Calculated properties

YGaAl₂N₄ (C2/m, No. 12), at the lattice parameters of YScAl₂N₄
functional: GGA-PBEsol
remark: without LO-TO splitting
highest-frequency Γ mode without LO–TO splitting: 677 1/cm

WMoO₆ (P2₁, No. 4)
functional: GGA-PBEsol
remark: without LO-TO splitting
highest-frequency Γ mode without LO–TO splitting: 1014 1/cm

magnesium silicon nitride (R3m, No. 160), +3% biaxial strain parallel to (0001), zero out-of-plane strain
functional: GGA-PBE
remark: without LO-TO splitting
highest-frequency Γ mode without LO–TO splitting: 994 1/cm
measured: unstrained MgSiN2 (wurtzite-derived orthorhombic, Pna21): highest zone-centre phonon = 1026 cm⁻¹ (powder, Raman)

Pb₂HfTiO₆ (Pmm2, No. 25)
functional: MACE-MPA-0 (machine-learned potential)
remark: without LO-TO splitting
highest-frequency Γ mode without LO–TO splitting: 690 1/cm

hcp yttrium
functional: GGA-PBEsol
remark: without LO-TO splitting
highest-frequency Γ mode without LO–TO splitting: 154 1/cm

HfSn3O8 (Pmmm), +1.5% biaxial strain in the (010) plane
functional: GGA-PBEsol
remark: without LO-TO splitting
highest-frequency Γ mode without LO–TO splitting: 740 1/cm

AgIn (P-6m2, No. 187), +4.5% biaxial strain parallel to (0001), zero out-of-plane strain
functional: GGA-PBEsol
remark: without LO-TO splitting
highest-frequency Γ mode without LO–TO splitting: 131 1/cm

CdCl2, sheet, +0.8% biaxial strain in its plane
functional: GGA-PBEsol
remark: without LO-TO splitting
highest-frequency Γ mode without LO–TO splitting: 231 1/cm